Calculated properties

MACE-MPA-0 (machine-learned potential) gives CoAuSn2 (P-3m1) a lowest optical phonon at the zone centre (negative if imaginary) of 86.52 cm⁻¹.
r²SCAN gives TlZnCoF₆ (P3̄1c, No. 163) a calculated gap between filled and empty bands at the mesh's k-points, which can be wider than the band gap (0 if under 0.1 eV) of 0.00 eV.
PBE0@PBE gives a sheet of lead monoxide (uniaxial strain of +2% parallel to the shortest primitive vector) an ionization potential of 6.13 eV.
r2SCAN+rVV10 gives NbN (P63mc) a density of states within about 0.2 eV of the Fermi level of 0.262 states/eV per atom and a mean Fermi velocity of 3.346 10⁵ m/s.
r2SCAN0 gives Mg₂SnSiO₆ (R3, No. 146) a calculated band gap of 6.58 eV.
PBE predicts that ScZnInC2 (P-4m2) (remark: doubtful: the gap is so narrow that the bands may be inverted) has a hole mass (harmonic mean over directions) of 0.346 m_e.
PBE gives Hg₅Sn (R32, No. 155) (uniaxial ε_[0001] = +3%, ε_⊥ = 0) a mean distance to the nearest neighbour of 3.322 Å, a shortest distance from Hg to its first shell of neighbours of 3.316 Å and a longest distance from Hg to its first shell of neighbours of 3.511 Å.
PBEsol gives TaW (Cmmm, No. 65) (+3% [010] uniaxial strain) a density of states within about 0.2 eV of the Fermi level of 0.723 states/eV per atom and a mean Fermi velocity of 6.609 10⁵ m/s.
mBJ gives Sc2InAlO6 (R3) (+2% biaxial strain in the (0001) plane, other dimensions held) (remark: doubtful) a mean electron effective mass of 3.05 electron masses.
PET-OMat-S (machine-learned potential) predicts that Mg₄ZnS₂Te₃ (R3m, No. 160) has a lowest optical phonon at the zone centre (negative if imaginary) of 28.23 cm⁻¹.
HSE06 predicts that BaBiO2I (Cmcm) has a calculated band gap of 3.95 eV.
PBEsol predicts that InVO4 (I41/a) (-0.75% uniaxial strain along [110]) has a lattice constant c of 10.92 Å, a density of 5.828 g/cm³, a mean distance to the nearest neighbour of 1.814 Å, a shortest distance from V to its first shell of neighbours of 1.728 Å, a longest distance from V to its first shell of neighbours of 1.737 Å and a mean transverse strain of 0.326 %. In the lab, unstrained InVO4 (phase not stated) shows a density of 4.61 g/cm³ (crystalline phase).
PW91 predicts that Pd₅AuSn₂ (Amm2, No. 38) has a calculated band gap of 0.00 eV.
AM05 predicts that palladium monosilicide (Pnma, No. 62) (keeping the NiSi lattice) has a density of states within about 0.4 eV of the Fermi level of 0.213 states/eV per atom.
PBE+D3(BJ) gives In3GaTeSe3 (P3m1) (+0.75% shear strain between [11-20] and [1-100]) a mean distance to the nearest neighbour of 2.648 Å, a shortest distance from Te to its first shell of neighbours of 2.798 Å and a longest distance from Te to its first shell of neighbours of 2.799 Å.
LDA predicts that Fe₂PtNi (Cmmm, No. 65) (+3% isotropic strain within the (010) plane) has a volume of 12.2 Å³ per atom.
rVV10 predicts that ReW₃Se₄Te₄ (P3m1, No. 156) has a density of states within about 0.4 eV of the Fermi level of 0.302 states/eV per atom and a spin polarisation near the Fermi level of 14.32 %.
SevenNet-l3i5 (machine-learned potential) predicts that HfTi2Mo3N6 (P3m1) (remark: doubtful: it relaxed to a cell whose proportions differ from the given one's by over 8%) has a formation energy of -0.95 eV per atom.
optB88-vdW predicts that ScV₂N₂Br (P6̄m2, No. 187) (+4.5% [11̄00] uniaxial strain) has a density of states within about 0.2 eV of the Fermi level of 0.867 states/eV per atom, an energy relative to the unstrained cell of 18.10 meV/atom and a uniaxial stress, positive in tension of 9.347 GPa.
PET-OMat-S+D3(BJ) (machine-learned potential) gives pyrite-type HAlO₂ a longitudinal speed of sound in a polycrystal of 10.58 km/s, a transverse speed of sound in a polycrystal of 6.313 km/s and an elastic Debye temperature of 1097 K. In experiments on HAlO2 (Pmn21), the longitudinal speed of sound is 10.04 km/s (single crystal, 295 K, Brillouin scattering) and the transverse speed of sound is 6.41 km/s (single crystal, 295 K, Brillouin scattering).
TPSS gives TlBiW2O6 (Pmm2) (remark: doubtful: it includes the strain energy of another functional's geometry) a formation energy of -1.39 eV per atom.
PET-OMAD-S+D3(BJ) (machine-learned potential) gives β-Si3N4 (P63/m) a volume of 10.4 Å³ per atom. As measured, it has a volume of 10.40 Å³/atom (295 K, diffraction).
PBEsol gives LaIr₃GeSi (P6/mmm, No. 191) (remark: doubtful) a density of states within about 0.4 eV of the Fermi level of 0.295 states/eV per atom.
RPBE predicts that bcc molybdenum has a density of states within about 0.2 eV of the Fermi level of 0.638 states/eV per atom, a mean Fermi velocity of 7.710 10⁵ m/s, a shear modulus (Hill average) of 119.3 GPa, a Young's modulus (Hill average) of 310.0 GPa, an elastic constant C11 of 455.4 GPa and an elastic constant C12 of 157.9 GPa. In experiments on it, the shear modulus is 119.64 GPa (polycrystal, 298 K), the Young's modulus is 332 GPa (nanoindentation), the C11 is 466.1 GPa (bcc, single crystal, 300 K) and the C12 is 176 GPa (bcc, single crystal, 298 K).